compound	symmetry	case	theory	remark	result	measured
GaAlSb₂	#156	-	M08-HX	-	calculated minimum direct energy gap 3.161 eV	-
LiNbO3-type MgTiO3	R3c	-	MACE-MPA-0 (machine-learned potential)	without LO-TO splitting	highest optical phonon frequency at Γ 787 cm⁻¹	MgTiO3 (R-3): highest zone-centre phonon = 714 cm⁻¹ (powder, 293 K, Raman spectroscopy)
Ga₃NAs₂	#156	P = 3 GPa	GGA-PBEsol	-	c-axis resistivity–mean free path product 138.8 10⁻¹⁶ Ω m²	-
CrAu₅	#65	-	GGA-PBEsol	-	calculated energy gap 0.00 eV	-
ScAl₂Si	#139	-	r²SCAN	-	lowest optical phonon frequency at Γ (imaginary shown as negative) 82.73 cm⁻¹; phonon resistivity ρ_ph perpendicular to c at T = 300 K 10.70 uOhm cm; 300 K lattice-scattering resistivity along c 11.46 uOhm cm; electron-phonon coupling strength λ 0.336; 300 K electron mean free path 14.10 nm	-
Mg₅S₂SeTe₂	#8	-	PET-OMat-S (machine-learned potential)	-	polycrystalline shear modulus in the Voigt-Reuss-Hill approximation 16.72 GPa; Young's modulus (Voigt–Reuss–Hill average) 44.40 GPa; highest Γ-point phonon frequency of the simulation cell 337.2 cm⁻¹; Poisson's ratio (Voigt–Reuss–Hill average) 0.327; aggregate compressional wave velocity V_P 4.590 km/s; polycrystalline shear wave velocity 2.326 km/s	-
Hf₂ZrTiSe₈	#12	-	r2SCAN+rVV10	-	a 12.33 angstrom; b lattice parameter 7.432 angstrom; c lattice constant 8.908 angstrom; ρ 6.352 g/cm3; average nearest-neighbor distance 2.618 angstrom; conventional unit cell angle β 133.8 deg	-
MnCo₂Al₃	#123	-	r²SCAN	doubtful	net magnetic moment μ 0.28 μ_B/atom	-
HfRhPtAu	#47	-	r2SCAN+SOC	-	average volume per atom 16.1 Å³ per atom	-
SrPb3Te4	Cmmm	-	RS-DDH	-	calculated energy gap 1.33 eV	-
MgCd₂ZnSO₃	#6	under uniaxial strain of +1.6% in the [010] direction	HSE12s	-	average volume per atom 15.7 Å³ per atom	-
RbAgBr₂	#129	-	r²SCAN	without LO-TO splitting	highest optical phonon frequency at Γ 164 cm⁻¹	-
ScAsO₃	#160	-	DFT-LDA	-	hole effective mass m_h* harmonically averaged over directions 1.754 m_e; polycrystalline shear modulus in the Voigt-Reuss-Hill approximation 33.10 GPa; Young's modulus (Voigt–Reuss–Hill average) 89.29 GPa; C11 196.7 GPa; C12 117.6 GPa	-
Ti₄V₄C₃N	#107	-	DFT-LDA	-	density of states within about 0.4 eV of the Fermi energy 0.727 states/eV per atom	-
ZrFeRhGa	#216	+0.75% (001) biaxial strain	r²SCAN	-	ρ 9.039 g/cm3; average nearest-neighbor distance 2.672 angstrom; shortest center-to-vertex distance in the Zr coordination polyhedron 2.672 angstrom; longest Zr bond length in the first coordination shell 2.672 angstrom; (001) out-of-plane strain -0.594 %	-
MgCdTe₂	#115	-	HSE	-	calculated minimum direct energy gap 2.306 eV	-
W₂MoC₃	#8	-	GGA-PBEsol	-	lowest optical phonon frequency at Γ (imaginary shown as negative) 191.3 cm⁻¹; electron-phonon coupling strength λ 0.161; 300 K electron mean free path 23.59 nm	-
perovskite KTaO₃	-	under uniaxial strain of +1% in the [111] direction	GGA-PBEsol	-	lowest optical phonon frequency at Γ (imaginary shown as negative) 25.47 cm⁻¹	-
Zr₂Si₂TeSe	#99	-	r²SCAN	-	density of states within about 0.2 eV of the Fermi energy 0.132 states/eV per atom	-
Ge₂S₂SeTe	#156	-	rVV10	-	formation energy -0.14 eV per atom	-
Mg₂Ge₂PBi₃	#5	-	MS2	doubtful: it includes the strain energy of another functional's geometry	formation energy 0.00 eV per atom	-
HP-clinoenstatite MgSiO₃	-	-0.75% (001) biaxial strain	rigid-ion Morse (force field)	-	lowest optical phonon frequency at Γ (imaginary shown as negative) 103.3 cm⁻¹	-
Sr4Ti3O10	I4/mmm	+1.6% biaxial strain in the (110) plane, other dimensions held	rigid-ion Morse (force field)	-	strain energy 6.846 meV atom⁻¹; mean in-plane stress (negative in compression) 5.123 GPa	-
BaZrPt	#129	-	HSE	-	lowest optical phonon frequency at Γ (imaginary shown as negative) 47.60 cm⁻¹	-
Pb4ZnS4Te	Imm2	-	GGA-PBEsol	-	average volume per atom 32.4 Å³ per atom	-
Ir₂AgAuSn₈	#139	-	r2SCAN+SOC	-	density of states within about 0.4 eV of the Fermi energy 0.393 states/eV per atom; energy of mixing ΔE_mix (reference states: IrAuSn₄ and IrAgSn₄, both in space group P4/mmm) 1.348 meV atom⁻¹	-
Cs₂MgPbSe₃S	#8	-	r²SCAN	-	hole effective mass m_h* harmonically averaged over directions 0.698 m_e; highest Γ-point phonon frequency of the simulation cell 303.0 cm⁻¹; energy of mixing ΔE_mix (reference states: Cs₂MgPbSe₄ and Cs₂MgPbS₄, both in space group I4̄2m) 1.997 meV atom⁻¹	-
Mo2Ti3Mn	R-3m	-	SCAN+rVV10	-	density of states within about 0.2 eV of the Fermi energy 0.953 states/eV per atom	-
Sn2HfSiO8	Imm2	-	HSE	-	conduction-band effective mass 0.31 m_e	-
wurtzite GaAs	-	+3% (112̄0) biaxial strain	HSE	without LO-TO splitting	highest optical phonon frequency at Γ 260 cm⁻¹	GaAs (P63mc): highest zone-centre phonon = 267 cm⁻¹ (nanostructure, Raman scattering at room temperature)
ScIn₂AlN₄	#65	P = 4.5 GPa	r²SCAN	without LO-TO splitting	highest optical phonon frequency at Γ 688 cm⁻¹	-
NiAl₂	#140	-	HISS	-	calculated energy gap 0.00 eV	-